Simulation summary

crystal & space group & system & theory & cell volume per atom [Å³/atom] & experiment \\
\hline
GdAsO & Amm2, orthorhombic & - & r²SCAN & 19.1 & - \\
MoFeGe & F$\bar{4}$3m, cubic & - & r²SCAN+rVV10 & 14.4 & - \\
germanium disulphide (GeS$_{2}$) & Pbam, orthorhombic & - & r²SCAN+rVV10 & 24.0 & GeS2 (I-42d): volume = 22.88 Å³/atom (diffraction) \\
Tl$_{2}$Ni$_{2}$O$_{7}$ & Fd$\bar{3}$m, cubic & - & r²SCAN+U & 10.7 & - \\
Li$_{3}$NiIr$_{5}$Zn & Cm, monoclinic & - & r²SCAN & 13.2 & - \\
Sr3LuBi3 & Pnma & - & r²SCAN+rVV10 & 37.5 & - \\
TlNdS2 & R-3m & - & r²SCAN+rVV10 & 27.7 & - \\
Ba$_{2}$Pt$_{5}$Au & P2/m, monoclinic & - & r²SCAN & 25.1 & - \\
RuTa$_{2}$CsTe$_{3}$ & P2$_{1}$/m & - & vdW-DF3-opt2 & 29.3 & - \\
Nd$_{2}$BiN$_{2}$ & I4/mmm, tetragonal & - & r²SCAN+rVV10 & 23.3 & - \\
Ti$_{5}$In$_{3}$ & P6$_{3}$/mcm, hexagonal & - & r²SCAN & 19.3 & - \\
K$_{2}$MgH$_{2}$F$_{2}$ & I4/mmm, tetragonal & - & r²SCAN & 14.5 & - \\
Ba$_{3}$P & P6$_{3}$/mcm, hexagonal & - & r²SCAN+rVV10 & 55.4 & - \\
HfS2 & P63/mmc & - & optB86b-vdW & 22.1 & - \\
Mg$_{3}$InGaTe$_{4}$ & I$\bar{4}$m2, tetragonal & - & r²SCAN+rVV10 & 33.1 & - \\
Sr$_{8}$Be$_{2}$GeSi$_{5}$B$_{4}$O$_{28}$ & P1, triclinic & no spin & r²SCAN & 12.2 & - \\